First-principles data

In experiments on bulk AgGaO2 (3-layer polytype, R-3m), the band gap is 2.5 eV (powder, diffuse reflectance). According to LDA, the (11-20) surface plane of trigonal silver gallium oxide (space group P3m1) (9.3 Å thick film) (remark: doubtful: the cells may differ in a second way, such as a distortion that only some of them made, so their differences needn't come from the stated change) has a calculated band gap of 0.95 eV.

At the PET-OMat-S (machine-learned potential) level, a two-dimensional structure of Sn3GeTe2S2Se4 (remark: doubtful: the cell and its end members may not have kept one structure) shows an energy of mixing from Sn3GeS4Se4 and Sn3GeTe4Se4 as such sheets of 3.915 meV/atom.

At the PET-OMat-S (machine-learned potential) level, a neutral aluminum vacancy (VAl) (next to 4 Pt and 4 Rh) in tetragonal RhCoPtAl3 (space group P4mm) (24 atoms per supercell, pure elements as reference) shows a defect formation energy of 1.64 eV.

At the LDA level, dhcp silver shows a density of states within about 0.2 eV of the Fermi level of 0.273 states/eV per atom and a mean Fermi velocity of 13.58 10⁵ m/s.

According to LAK, a neutral titanium vacancy (VTi) in cubic ordered Zr0.25Ti0.75N (space group Pm-3m) (periodic cell with 32 atoms) has a density of states within about 0.4 eV of the Fermi level of 0.410 states/eV per atom.

At the LDA level, the (100) surface plane of orthorhombic MgCuSe2 (space group Pmn2_1) (6.0 Å thick film) shows a density of states within about 0.2 eV of the Fermi level of 0.708 states/eV per atom.

According to PBE+D3(BJ), a two-dimensional structure of rhombohedral CrCo3O8 (space group R-3m) (number of layers: 2) has a work function of 7.55 eV.

At the PET-OMat-S (machine-learned potential) level, a neutral nitrogen vacancy (VN) in tetragonal TaMoN (space group P4/nmm) (24 atoms per supercell, pure elements as reference) shows a defect formation energy of 2.67 eV.

According to PBEsol, monoclinic Co5Cu (space group Cm) (remark: doubtful: it includes the strain energy of another functional's geometry) has an energy of formation of 0.09 eV/atom.

According to PBEsol, the (001) surface plane of monoclinic TaGaAs (space group C2) (18.0 Å thick film) has a surface energy of 1.76 J/m2.

In experiments on Ga2O3 (R-3c), the band gap is 5.1 eV (α, corundum). According to HSE06@PBE, α-Ga2O3 (space group R-3c) has a calculated band gap of 4.41 eV.

At the PET-MAD-S 1.6 (machine-learned potential) level, cubic ordered Al0.75Ga0.25As (space group Pm-3m) shows a shear modulus (Hill average) of 45.52 GPa, a Young's modulus (Hill average) of 116.0 GPa and an energy of mixing from AlAs and GaAs in the Fm-3m structure of 1.237 meV/atom.

According to PBE+rVV10L, Ge2SiN4 (space group P21/m) has a calculated widest gap near the Fermi level of 2.750 eV and a calculated gap between filled and empty levels of 2.750 eV.

At the HSE06@PBE level, the (100) surface plane of orthorhombic zinc chloride (12.8 Å thick film) shows an ionization energy of 8.19 eV.

At the r²SCAN level, trigonal Lu3ScOs8 (space group P3m1) shows a volume of 17.1 Å³/atom.

At the r²SCAN+D3(BJ) level, a neutral native bromine interstitial (Br_i) in trigonal RuIrBr6 (space group P-31m) (24 atoms per supercell, pure elements as reference) shows a defect formation energy of 1.69 eV.

At the PET-MAD-S 1.6 (machine-learned potential) level, the (101) surface plane of tetragonal Zr2Al (space group I4/mcm) (4.2 Å thick film) shows a surface energy of 1.70 J/m2.

According to PBE, the (010) surface plane of orthorhombic TaVO4 (space group Cmmm) (10.1 Å thick film) has a net moment of 0.33 μB/atom.

According to MACE-MPA-0 (machine-learned potential), a neutral Hf vacancy in Hf3Cu4Ge2 (space group P-62m) (27-atom cell, from the pure elements) has a defect formation energy of 2.19 eV.

At the PET-OMAD-S+D3(BJ) (machine-learned potential) level, gallium on the aluminum site (GaAl) (site 1 of 3) in trigonal InAlPAs (space group P3m1) (substitution level 1/9) shows a substitution energy of 0.24 eV.

According to PBEsol, the (010) surface plane of monoclinic magnesium metavanadate (space group C2/m) (6.9 Å thick film) has a calculated smallest direct gap of 2.719 eV.

According to r²SCAN, gallium on the tin site (GaSn) in trigonal ordered Sn0.25Si0.75 (space group P3m1) (substitution level 1/9) has a lattice constant a of 3.995 Å, a lattice constant c of 6.683 Å, a mean distance from the doped site to its 4 nearest neighbours of 2.396 Å and a change in volume per atom of -1.595 %.

According to HSE06@PBE, GaAlSb2 (space group P3m1) has a calculated band gap of 0.76 eV.

According to HSE06@PBE, rhombohedral ordered Ge2.5Si0.5N4 (space group R-3m) has a calculated widest gap near the Fermi level of 3.253 eV and a calculated gap between filled and empty levels of 3.253 eV.